DFT (PBEsol) run on Cs₂S₄U [I4/mmm] finished: calculated band gap = 0.63 eV
HSE12 run on Cd₄Mg₃Se₇ [R3m], in the unit cell of Mg₃Zn₄Se₇ finished: calculated band gap = 2.46 eV
M08-SO run on BeHgMg₂Te₄ [P3m1] finished: calculated band gap = 3.10 eV
WC run on Sc8C2N2Se3S [C2/m], -4.5% biaxial strain in the (001) plane, other dimensions held finished: calculated band gap = 0.00 eV
WC run on RuS₄Sr₂ [I4/mmm], P = 4 GPa finished: calculated band gap = 0.00 eV
r²SCAN+D3(BJ) run on silver(II) hexafluoroantimonate [P1̄], under biaxial strain of -0.8% in the (001) plane finished: calculated band gap = 0.00 eV
QSGW run on MgS₂Zr [P6₃/mmc] finished: calculated band gap = 0.99 eV
HSE03 run on RbCu4Bi3 [P4/mmm] finished: calculated band gap = 0.00 eV
DFT (PBEsol) run on Ta8Co3NiAl12 [R-3m], at 5 GPa finished: calculated band gap = 0.00 eV
HISS run on Mg4Se2I3Br [Cm] finished: calculated band gap = 3.87 eV
HSE06+D3(BJ) run on C₇H₃IN₄ [P2₁], P = 4.5 GPa finished: calculated band gap = 2.97 eV
vdW-DF-cx run on Pb2SeTe [Pmn21] finished: calculated band gap = 0.50 eV; vs measured: PbSe0.5Te0.5 (alloy, Fm-3m): band gap 0.3 eV (300 K, optical gap)